Calculated properties

compound & symmetry & system & measured & functional & remark & ω$_{max}$(Γ) [1/cm] \\
\hline
ScGaAl$_{2}$N$_{4}$ (scandium gallium aluminum nitride) & Pm, #6 & - & - & PET-MAD-S 1.6 (machine-learned potential) & without LO-TO splitting & 743 \\
intermetallic BeCu$_{2}$ & Fd$\bar{3}$m, #227 & - & - & PET-OMat-S (machine-learned potential) & without LO-TO splitting & 431 \\
NaGaTe2 & I4/mcm & - & - & DFT (PBEsol) & without LO-TO splitting & 229 \\
AlGa$_{3}$P$_{4}$ (aluminum gallium phosphide) & P$\bar{4}$3m, #215 & ε$_{biax}$ = -3% in the (001) plane & - & PET-OMAD-S (machine-learned potential) & without LO-TO splitting & 444 \\
BGaP$_{2}$ & R3m, #160 & ε$_{biax}$ = -0.8% in the (0001) plane & - & PET-OMat-S (machine-learned potential) & without LO-TO splitting & 709 \\
Ce3Ga & Pm-3m & at 2 GPa & - & MACE-MPA-0 (machine-learned potential) & without LO-TO splitting & 118 \\
intermetallic ScVMo$_{2}$ & P2/m, #10 & - & - & DFT (PBEsol) & without LO-TO splitting & 298 \\
Sc$_{2}$InAlN$_{4}$ (scandium indium aluminum nitride) & P2/m, #10 & - & - & DFT (PBE) & without LO-TO splitting & 661 \\
TaNb$_{2}$C$_{3}$ (tantalum niobium carbide) & R32, #155 & uniaxial strain ∥ [0001]: +3%, transverse dimensions constant & - & DFT (PBEsol) & without LO-TO splitting & 494 \\
Au$_{2}$GeP$_{2}$ & Cmcm, #63 & fixed Au$_{2}$PbP$_{2}$ cell & - & DFT (r2SCAN) & without LO-TO splitting & 520 \\
smithsonite (zinc carbonate) & - & - & highest zone-centre phonon 1408 cm⁻¹ (powder, Raman) & PET-MAD-S 1.6 (machine-learned potential) & without LO-TO splitting & 1390 \\
GeO$_{6}$SiW & P2, #3 & - & - & MACE-MPA-0 (machine-learned potential) & doubtful: it relaxed to a cell whose proportions differ from the given one's by over 8%; without LO-TO splitting & 935 \\
ReSSe & P6$_{3}$mc, #186 & - & - & optB88-vdW & without LO-TO splitting & 351 \\
AgAuSn & I4mm & - & - & MACE-MPA-0 (machine-learned potential) & without LO-TO splitting & 131 \\
CdZnSe$_{2}$ (cadmium zinc selenide) & R3m, #160 & ε$_{biax}$ = -1% in the (0001) plane & - & DFT (LDA) & without LO-TO splitting & 222 \\
rock-salt chromium nitride & - & - & CrN (Fm-3m): highest zone-centre phonon 403 cm⁻¹ (film, 300 K, far-infrared ellipsometry) & optB86b-vdW & not the ground state; without LO-TO splitting & 290 \\
intermetallic Gd$_{2}$AuBi$_{4}$ & P$\bar{4}$m2, #115 & - & - & SevenNet-0 (machine-learned potential) & without LO-TO splitting & 113 \\
Sr2TiRuS6 & I4/m & - & - & MACE-MPA-0 (machine-learned potential) & without LO-TO splitting & 381 \\
CdHgTe$_{2}$ (cadmium mercury telluride) & P3m1, #156 & uniaxial [11$\bar{2}$0] strain of -3% & - & PBEsol+D3 & without LO-TO splitting & 167 \\
In2AlAs2Sb & P3m1 & - & - & SevenNet-0 (machine-learned potential) & without LO-TO splitting & 306 \\
AsB$_{2}$Ga$_{2}$N$_{3}$ & Pmm2, #25 & fixed Al$_{2}$B$_{2}$N$_{3}$As cell & - & rVV10 & without LO-TO splitting & 1104 \\
GaInSTe$_{2}$ & - & two-dimensional crystal, fixed InSbSTe$_{2}$ cell & - & DFT (PBEsol) & without LO-TO splitting & 197 \\
rutile SnO2 & P42/mnm & at 5 GPa & SnO2 (rutile, P42/mnm) at ambient pressure: highest zone-centre phonon 782 cm⁻¹ (single crystal, B2g) & DFT (r2SCAN) & without LO-TO splitting & 793 \\
zinc silicate & I4/mmm, #139 & - & - & rigid-ion Morse (force field) & without LO-TO splitting & 884 \\
boron arsenide & P6$_{3}$/mmc, #194 & ε$_{biax}$ = +3% in the (0001) plane & unstrained BAs (zinc blende, F-43m): highest zone-centre phonon 698 cm⁻¹ (single crystal, 294 K, Raman spectroscopy) & GFN1-xTB (tight binding) & without LO-TO splitting & 713 \\
intermetallic AgIn & C2/m, #12 & ε$_{biax}$ = +3% in the (001) plane & - & DFT (LDA) & without LO-TO splitting & 169 \\
intermetallic Fe$_{3}$PtNi$_{4}$ & R$\bar{3}$m, #166 & - & - & MACE-MPA-0 (machine-learned potential) & without LO-TO splitting & 268 \\
half-Heusler NiSiTi & - & -3.6% biaxial strain in (110), no Poisson relaxation & - & DFT (PBE) & without LO-TO splitting & 387 \\
Ge$_{3}$Si & P$\bar{4}$m2, #115 & - & - & GFN1-xTB (tight binding) & without LO-TO splitting & 319 \\
MgGa2As2 & R-3m & - & - & WC & without LO-TO splitting & 274 \\
gallium arsenide & - & uniaxial [110] strain of +4.5% & unstrained GaAs (F-43m): highest zone-centre phonon 267.5 cm⁻¹ (zone-centre TO phonon) & DFT (LDA) & without LO-TO splitting & 273 \\
YAgO$_{2}$ (yttrium silver oxide) & P6$_{3}$/mmc, #194 & ε$_{biax}$ = +2.4% in the (0001) plane & - & DFT (PBE) & without LO-TO splitting & 614 \\